Calculations on ordered MgS<sub>0.25</sub>Se<sub>0.5</sub>Te<sub>0.25</sub> (#40) with PET-OMat-S (machine-learned potential) yield a bulk modulus of 44 GPa.
Calculations on O<sub>8</sub>PbSe<sub>2</sub>Tl<sub>2</sub> (#166) with DFT-PBEsol yield a bulk modulus of 36 GPa.
Calculations on tantalum boride (TaB) (#225) (constrained to the TaC lattice) with AM05 yield a bulk modulus of 369 GPa. As measured, unstrained TaB (Cmcm) has a bulk modulus of 302 GPa (compression measurement).
Calculations on RbBeSb (P63/mmc) with PBEsol+D3 yield a bulk modulus of 32 GPa.
With MACE-MPA-0 (machine-learned potential), we obtain for ordered Hg<sub>0.75</sub>Mg<sub>0.25</sub>S<sub>0.25</sub>Te<sub>0.75</sub> (#160) a bulk modulus of 36 GPa.
Calculations on O<sub>4</sub>SiSr<sub>2</sub> (#139) with DFT-PBEsol yield a bulk modulus of 140 GPa.
With SevenNet-l3i5 (machine-learned potential), we obtain for CrSn<sub>12</sub> intermetallic (#204) a bulk modulus of 38 GPa.
With DFT-r2SCAN, we obtain for Pb (#139) a bulk modulus of 43 GPa. In the lab, Pb (fcc, Fm-3m) shows a bulk modulus of 43.4 GPa (adiabatic).
With PET-MAD-S 1.6 (machine-learned potential), we obtain for La<sub>3</sub>RhIn<sub>3</sub>Sn<sub>2</sub> intermetallic (#189) a bulk modulus of 54 GPa.
Calculations on sodium cadmium indium sulfide (NaCd<sub>2</sub>InS<sub>4</sub>) (#121) with PET-MAD-S 1.6+D3(BJ) (machine-learned potential) yield a bulk modulus of 50 GPa.
Calculations on CoCu<sub>5</sub> intermetallic (#12) with EAM (force field) yield a bulk modulus of 132 GPa.
Calculations on SeTe<sub>2</sub>Zn<sub>3</sub> (#119) with PET-MAD-S 1.6 (machine-learned potential) yield a bulk modulus of 50 GPa.
With PET-MAD-S 1.6+D3(BJ) (machine-learned potential), we obtain for calcium aluminum sulfide (Ca<sub>2</sub>Al<sub>2</sub>S<sub>5</sub>) (#164) (constrained to the Ca<sub>2</sub>Al<sub>2</sub>Se<sub>5</sub> lattice) a bulk modulus of 20 GPa.
With DFT-HSE06, we obtain for ScCuZnAl intermetallic (#216) a bulk modulus of 98 GPa.
Calculations on cesium mercury chloride (CsHgCl<sub>3</sub>) (#221) (constrained to the CsPbCl<sub>3</sub> lattice) with DFT-PBEsol yield a bulk modulus of 11 GPa.
Calculations on Cu2AuIn4 (C2/m) with DFT-r2SCAN yield a bulk modulus of 79 GPa.
Calculations on V<sub>5</sub>MnFe<sub>4</sub> intermetallic (#123) with rVV10 yield a bulk modulus of 216 GPa.
With MACE-MPA-0 (machine-learned potential), we obtain for Mg5SSeTe3 (R3m) a bulk modulus of 44 GPa.
Calculations on FeRhPd2 (P4/mmm) (on the lattice of FeRhNi2) with DFT-r2SCAN yield a bulk modulus of 455 GPa.
With DFT-PBEsol, we obtain for AuKSe<sub>2</sub>Te (#15) a bulk modulus of 21 GPa.
Calculations on ordered Mg<sub>0.5</sub>Zn<sub>1.5</sub>CuO<sub>3</sub> (#157) with DFT-r2SCAN yield a bulk modulus of 143 GPa.
Calculations on Hg2RhAl3 (R-3m) (at 10 GPa) with DFT-r2SCAN yield a bulk modulus of 148 GPa.
With DFT-PBEsol, we obtain for ordered InP<sub>0.5</sub>As<sub>0.5</sub> (#156) a bulk modulus of 60 GPa.
Calculations on tin lead selenide (SnPb<sub>2</sub>Se<sub>3</sub>) (#164) with DFT-r2SCAN yield a bulk modulus of 52 GPa.